DFT results

| formula | space group | system | method | mean atomic volume [Å^3/atom] | experimental value |
|---|---|---|---|---|---|
| alpha-NbPd3 | - | - | r²SCAN | 15.3 | volume = 14.90 Å³/atom (diffraction) |
| NiAs-type SnCu | - | -1.2% equibiaxial strain in (0001) | r²SCAN | 18.3 | unstrained SnCu (P63/mmc): volume = 19.33 Å³/atom (diffraction) |
| orthorhombic RePt | Pmma | - | PET-OMAD-S (machine-learned potential) | 14.6 | - |
| cubic Ba4Te3Se | Pm-3m | - | GGA-PBEsol | 40.3 | - |
| AlB2N2P | P3m1 | -1% biaxial strain in the (0001) plane | GGA-PBEsol | 9.3 | - |
| tetragonal InGaB2N4 | I-4 | - | GGA-PBEsol | 8.9 | - |
| tetragonal RbN3 | P4/mmm | - | SCAN | 19.1 | - |
| SiC | P3m1 | at 2.5 GPa | GGA-PBEsol | 10.2 | SiC (R3m) at ambient pressure: volume = 10.36 Å³/atom (diffraction) |
| cubic Na7LiS4 | P-43m | - | DFT-LDA | 21.2 | - |
| rock-salt TiC | Fm-3m | - | GGA-PBE | 10.2 | volume = 10.13 Å³/atom (diffraction) |
| cubic YB6 | Pm-3m | P = 5 GPa | AM05 | 9.4 | - |
| NaSrSb | P-62m | - | PET-MAD-S 1.6 (machine-learned potential) | 31.7 | - |
| Cu2HgI4 | P-42m | - | PET-OMat-S+D3(BJ) (machine-learned potential) | 32.0 | volume = 32.40 Å³/atom (diffraction) |
| zircon-type YAsO4 | - | - | PET-OMAD-S (machine-learned potential) | 13.2 | volume = 12.40 Å³/atom (diffraction) |
| delta-AuSn | P63/mmc | +1.6% equibiaxial strain in (11-20) | GGA-PBE | 24.4 | unstrained AuSn (P63/mmc): volume = 22.35 Å³/atom (diffraction) |
| WC-type MoC | - | uniaxial strain ε = +0.75% along [11-20] | GGA-PBEsol | 10.2 | - |
| CsZnCl3 | Pm-3m | - | MACE-MPA-0+D3(BJ) (machine-learned potential) | 24.9 | - |
| zinc-blende BN | - | uniaxial strain ε = -2.4% along [110] | GGA-PBEsol | 5.7 | unstrained BN (F-43m): volume = 5.91 Å³/atom (diffraction) |
| cubic CaF2 | Fm-3m | - | LAK | 13.4 | volume = 13.58 Å³/atom (diffraction) |
| lonsdaleite Si | - | - | modified Tersoff (force field) | 20.0 | Si (Fd-3m): volume = 20.02 Å³/atom (300 K, diffraction) |
| fcc Ca | Fm-3m | - | r²SCAN | 43.1 | volume = 43.63 Å³/atom (299 K, diffraction) |
| zinc-blende AlP | - | uniaxial strain ε = +2% along [111] | RPBE | 21.3 | - |
| theta-Al2Cu | - | - | PW91 | 15.1 | volume = 14.96 Å³/atom (diffraction) |
| L12 YPt3 | - | - | rev-vdW-DF2 | 17.1 | volume = 16.93 Å³/atom (diffraction) |
| trigonal TaSiC2 | P3m1 | - | GGA-PBEsol | 12.2 | - |
| α-Mg3Bi2 | P-3m1 | - | GGA-PBE | 28.5 | - |
| CaMg2SbAs | P3m1 | 3 + 3 superlattice | GGA-PBEsol | 25.4 | - |
| InGaAlP3 | P3m1 | - | GGA-PBEsol | 21.9 | - |
| body-centered cubic V | - | P = 16 GPa | PET-OMat-S (machine-learned potential) | 12.4 | V (Im-3m) at ambient pressure: volume = 13.85 Å³/atom (diffraction) |
| fluorite-type AuGa2 | - | uniaxial strain ε = -1.5% along [001] | PBE+D4 | 18.9 | unstrained AuGa2 (Fm-3m): volume = 18.57 Å³/atom (diffraction) |
| rhombohedral YInN2 | R-3m | - | GGA-PBE | 13.9 | - |
| wurtzite AgBr | - | - | r²SCAN | 30.6 | AgBr (Fm-3m): volume = 24.07 Å³/atom (diffraction) |